Calculated properties

CdCa4Ba in P4/mmm, #123 by GGA-PBEsol → volume 38.6 Å³ per atom
Cs3Br2Cl in Cmcm, #63 by LDA → volume 39.8 Å³ per atom
Ti2AgAl3 in Cmmm by GGA-PBEsol → volume 15.8 Å³ per atom
CsCl-type ZnLa in Pm-3m, #221 by PBEsol+SOC → volume 25.1 Å³ per atom; vs experimental value: volume 26.37 Å³/atom (diffraction)
NbNaSe3 in R-3, #148 by GGA-PBEsol → volume 25.1 Å³ per atom
MnNiLaGe2 in F222, #22 by HISS (remark: doubtful) → volume 18.6 Å³ per atom
karelianite (vanadium(III) oxide) by BEEF-vdW → volume 10.3 Å³ per atom; vs experimental value: volume 9.86 Å³/atom (diffraction)
SrZnGaGe2 in I-4m2 by GGA-PBEsol → volume 20.8 Å³ per atom
InBAl3Sb5 in Imm2, #44 by PET-OMat-S (machine-learned potential) → volume 28.8 Å³ per atom
Mg2Zn3Al in R-3m by HSE → volume 17.3 Å³ per atom
ZnBaAsI in R-3m, #166 by PET-OMat-S+D3(BJ) (machine-learned potential) → volume 32.2 Å³ per atom
K2CdSnS4 in C2, +0.8% uniaxial strain along [010] by SevenNet-l3i5 (machine-learned potential) → volume 30.0 Å³ per atom